## Hf2GeSiTe2 in P-4m2, tetragonal
DFT-PBEsol results
lattice constant a: 3.701 Å
density: 9.402 g/cm³
mean distance to the nearest neighbour: 2.771 Å
shortest distance from Si to its first shell of neighbours: 2.617 Å
longest distance from Si to its first shell of neighbours: 2.798 Å

## delta-NbN
DFT-r2SCAN results
lattice constant a: 4.411 Å
density: 8.273 g/cm³
mean distance to the nearest neighbour: 2.206 Å
shortest distance from Nb to another atom: 2.206 Å
lab value: a = 4.394 Å (NaCl type, 298 K), density 8.4 g/cm³ (NaCl type)

## tetragonal PbTiO3 in P4mm, +1% biaxial strain in the (001) plane
DFT-PBEsol results
lattice constant a: 3.914 Å
lattice constant c: 4.105 Å
density: 8.003 g/cm³
mean distance to the nearest neighbour: 2.007 Å
shortest distance from O to its first shell of neighbours: 1.781 Å
longest distance from O to its first shell of neighbours: 1.981 Å
lab value: unstrained PbTiO3 (macedonite, tetragonal, P4mm): density 7.82 g/cm³ (natural mineral); unstrained PbTiO3 (tetragonal, P4mm): a = 3.902, c = 4.147 Å

## Pt2Al9 in P2_1/c, monoclinic, +2.25% isotropic strain within the (001) plane
DFT-PBEsol results
lattice constant a: 6.526 Å
lattice constant b: 6.507 Å
lattice constant c: 8.700 Å
density: 5.719 g/cm³
mean distance to the nearest neighbour: 2.576 Å
shortest distance from Al to its first shell of neighbours: 2.531 Å

## PbTiO2S in Amm2
DFT-PBE results
lattice constant a: 4.942 Å
lattice constant b: 5.719 Å
lattice constant c: 5.792 Å
density: 6.474 g/cm³
mean distance to the nearest neighbour: 2.127 Å
shortest distance from Ti to its first shell of neighbours: 1.782 Å

## BaZnF4 in Cmc2_1, orthorhombic
DFT-r2SCAN results
lattice constant a: 4.212 Å
lattice constant b: 14.50 Å
lattice constant c: 5.822 Å
density: 5.206 g/cm³
mean distance to the nearest neighbour: 2.107 Å
lab value: a = 4.191, b = 14.513, c = 5.836 Å (10 K, diffraction, on the paper's own axes)

## L12 Fe3Pt
DFT-PBEsol results
lattice constant a: 3.667 Å
density: 12.22 g/cm³
mean distance to the nearest neighbour: 2.593 Å
shortest distance from Pt to its first shell of neighbours: 2.593 Å
longest distance from Pt to its first shell of neighbours: 2.593 Å
lab value: a = 3.73 Å (L1_2, ordered, below 850 C)

## Co4GeSi3 in P2_1, monoclinic, uniaxially strained by +1.2% along [010]
DFT-r2SCAN results
lattice constant a: 5.266 Å
lattice constant b: 6.070 Å
lattice constant c: 5.888 Å
density: 6.928 g/cm³
mean distance to the nearest neighbour: 2.278 Å
shortest distance from Co to its first shell of neighbours: 2.266 Å

## MgZnNBr in R3m, rhombohedral
r²SCAN+D3(BJ) results
lattice constant a: 3.342 Å
lattice constant c: 18.28 Å
density: 5.171 g/cm³
mean distance to the nearest neighbour: 2.277 Å
shortest distance from Zn to its first shell of neighbours: 2.093 Å
longest distance from Zn to its first shell of neighbours: 2.093 Å

## Ta10Ge5Si in Fmm2, orthorhombic
DFT-PBEsol results
lattice constant a: 9.317 Å
lattice constant b: 11.94 Å
lattice constant c: 9.312 Å
density: 14.12 g/cm³
mean distance to the nearest neighbour: 2.603 Å
shortest distance from Ge to its first shell of neighbours: 2.498 Å

## Mn2PBr in R-3m
DFT-PBEsol results
remark: not the ground state
lattice constant a: 3.617 Å
lattice constant c: 17.31 Å
density: 5.606 g/cm³
mean distance to the nearest neighbour: 2.422 Å

## Zn5Ge in R32, rhombohedral, +1.5% isotropic strain within the (0001) plane
DFT-PBE results
lattice constant a: 4.559 Å
lattice constant c: 17.04 Å
density: 6.487 g/cm³
mean distance to the nearest neighbour: 2.649 Å
shortest distance from Ge to its first shell of neighbours: 2.693 Å
longest distance from Ge to its first shell of neighbours: 2.693 Å

## Pt4Au3Ag2Sn3 in P-3m1, trigonal
DFT-PBEsol results
lattice constant a: 4.586 Å
lattice constant c: 11.46 Å
density: 15.45 g/cm³
mean distance to the nearest neighbour: 2.753 Å
shortest distance from Au to its first shell of neighbours: 2.742 Å
longest distance from Au to its first shell of neighbours: 3.305 Å

## PrCr2Al9 in P6/mmm, hexagonal
DFT-PBE results
lattice constant a: 8.368 Å
lattice constant c: 3.534 Å

## ScVB4 in Pmmm, orthorhombic
DFT-PBE results
lattice constant a: 3.051 Å
lattice constant b: 3.277 Å
lattice constant c: 5.291 Å
density: 4.368 g/cm³
mean distance to the nearest neighbour: 1.955 Å

## B27 TiSi
DFT-PBE results
lattice constant a: 6.534 Å
lattice constant b: 3.647 Å
lattice constant c: 5.006 Å
density: 4.230 g/cm³
mean distance to the nearest neighbour: 2.486 Å
shortest distance from Si to its first shell of neighbours: 2.406 Å
lab value: a = 6.55, b = 3.64, c = 4.99 Å (published cell of synthetic TiSi, on the paper's own axes), density 4.21 g/cm³ (X-ray)